chalcopyrite AgGaS2
functional: BLYP
remark: of the electrons alone, at long wavelengths
refractive index: 2.73
birefringence: 0.0166
observed: refractive index = 2.4 (chalcopyrite), size of the birefringence = 0.054 (at 10600 nm)

beryl (Be3Al2Si6O18)
functional: r2SCAN+rVV10
energy of formation: -3.11 eV per atom
observed: formation enthalpy = -9007 kJ/mol, or -3.2188 eV/atom (beryl, 298 K)

Ba2NiWO6 in Fm-3m, cubic
functional: BLYP
lattice constant a: 8.242 Å
observed: a = 8.067 Å (powder XRD)

LBO (LiB3O5)
functional: PET-OMATPES (a learned potential that was trained on r2SCAN), at its own relaxed structure and not DFT's
energy of formation: -2.58 eV per atom
observed: formation enthalpy = -1113.7 kcal/mol for Li2B6O10 (polycrystal, 298 K, solution calorimetry)